HISS predicts that RuIrGa2 [Fm-3m] has a cell volume per atom of 13.3 Å³ per atom.

r2SCAN meta-GGA gives TiGe [P213] a cell volume per atom of 16.3 Å³ per atom.

mBEEF gives HgGaAlSeTe3 [P1] a cell volume per atom of 31.9 Å³ per atom.

PET-MAD-S 1.6 (machine-learned potential) predicts that Te3SeO8 [C2] (at 2 GPa) has a cell volume per atom of 14.0 Å³ per atom. In the lab, Te3SeO8 (P-1) at ambient pressure shows a volume of 14.64 Å³/atom (diffraction).

PET-OMat-S (machine-learned potential) predicts that Al3Ag2Ba [P6/mmm] has a cell volume per atom of 21.8 Å³ per atom.

PET-MAD-S 1.6 (machine-learned potential) gives In4Cu2Ni [R-3m] (+2% (0001) biaxial strain) a cell volume per atom of 19.5 Å³ per atom.

DFT (PBEsol) gives Al3GaInSb5 [Imm2] a cell volume per atom of 30.1 Å³ per atom.

SG4 gives MgCdTe2 [P-4m2] (-1.2% biaxial strain in the (001) plane) a cell volume per atom of 33.5 Å³ per atom.

DFT (PBEsol) predicts that CdNaRbTe2 [I-4m2] has a cell volume per atom of 33.6 Å³ per atom.

TPSSh gives B2NP [P-4m2] (8 GPa) a cell volume per atom of 8.4 Å³ per atom.

HSE06 hybrid DFT predicts that VMg2O4 [C2/m] has a cell volume per atom of 11.3 Å³ per atom.

DFT (PBEsol) predicts that ZnAlPSe [R3m] (+1.6% biaxial strain in the (0001) plane) has a cell volume per atom of 21.7 Å³ per atom.

DFT (PBEsol) predicts that GaRu2Sc3 [P4/mmm] has a cell volume per atom of 16.7 Å³ per atom.

optB88-vdW predicts that SrAs2Se4 [P1] has a cell volume per atom of 29.6 Å³ per atom.

r2SCAN meta-GGA gives InGa2AlAs4 [Amm2] (-2% uniaxial strain along [100]) a cell volume per atom of 23.9 Å³ per atom.

PBEsol0+SOC predicts that Ga2In3P3Sb2 [R3m] (+2% [1-100] uniaxial strain) has a cell volume per atom of 26.4 Å³ per atom.

DFT (PBEsol) predicts that K2SCl6 [Fm-3m] has a cell volume per atom of 25.0 Å³ per atom.

DFT (PBEsol) gives ZnCdMgSe3 [Cm] a cell volume per atom of 25.4 Å³ per atom.

BEEF-vdW predicts that VB3 [C2/m] has a cell volume per atom of 7.8 Å³ per atom.

HISS+SOC gives ZnBa2O2Cl2 [C2/m] a cell volume per atom of 23.2 Å³ per atom.

rVV10 predicts that SnTeSe4 [C2/m] has a cell volume per atom of 27.6 Å³ per atom.

HSE06 hybrid DFT predicts that AlPt2Sc3 [Immm] (-3% (001) biaxial strain) has a cell volume per atom of 18.3 Å³ per atom.

GFN1-xTB (tight binding) predicts that Si4CGe3 [Amm2] has a cell volume per atom of 20.2 Å³ per atom.

HSE06 hybrid DFT predicts that ZnHg2MgTe4 [R3m] has a cell volume per atom of 33.3 Å³ per atom.